Simulation summary

## RuSb (Pnma), +2.4% biaxial strain in the (010) plane
GGA-PBEsol results
density of states within about 0.2 eV of the Fermi energy: 0.861 states/eV per atom
strain-induced change in total energy: 5.371 meV atom⁻¹
direction-averaged in-plane stress σip (positive for tension): 1.885 GPa

## VSi2 (I4/mmm), on the lattice of VGe2
WC results
density of states within about 0.2 eV of the Fermi energy: 0.468 states/eV per atom
mean Fermi speed: 4.573 10⁵ m/s

## monoclinic CdMg2O3 (P2/m)
r²SCAN results
cell volume per atom: 10.8 Å^3/atom

## c-hafnia
GGA-PBEsol results
polycrystalline shear modulus in the Voigt-Reuss-Hill approximation: 120.7 GPa
modulus of elasticity (Hill average): 315.4 GPa
C11: 595.9 GPa
C12: 110.4 GPa
C44: 72.48 GPa
measured: HfO2 (P21/c): shear modulus = 109.2 GPa (powder, sonic resonance at room temperature); HfO2 (phase not stated): Young's modulus = 220 GPa

## orthorhombic AlGa4P3As2 (Imm2)
GFN1-xTB (tight binding) results
remark: without LO-TO splitting
highest phonon wavenumber at q = 0 (without LO–TO splitting): 376 1/cm

## CdP2 (Pna21)
Hartree-Fock results
calculated band gap: 7.57 eV
measured: CdP2 (P43212): band gap = 2.02 eV (single crystal, 293 K)

## chalcopyrite AgAlS2 (I-42d)
r²SCAN results
bulk modulus K: 71 GPa

## hexagonal PdLaP (P6_3/mmc)
vdW-DF3-opt2 results
calculated band gap: 0.00 eV

## triclinic C9H9ClN2O2 (P-1), (001)-plane biaxial strain: +1.6%
r2SCAN+D3(BJ)-ATM results
CBM effective mass: 2.71 m₀

## K2In2S3Te (C2)
HSE results
calculated smallest valence-to-conduction band gap at the same k-point: 2.795 eV

## orthorhombic PdV2 (Cmcm)
WC results
calculated band gap: 0.00 eV

## tetragonal InLa5Se4 (I4/m)
r²SCAN results
density of states within about 0.2 eV of the Fermi energy: 0.445 states/eV per atom

## RhTeBr (R3m)
rVV10 results
calculated smallest valence-to-conduction band gap at the same k-point: 1.115 eV

## MgAlInGeO6 (R3)
GGA-PBEsol results
cell volume per atom: 10.2 Å^3/atom

## hexagonal AlCu3Nb2 (P6_3/mmc)
vdW-DF2 results
net spin moment: 0.00 μB/atom

## MnPdTe (R3m)
r²SCAN results
net spin moment: 0.00 μB/atom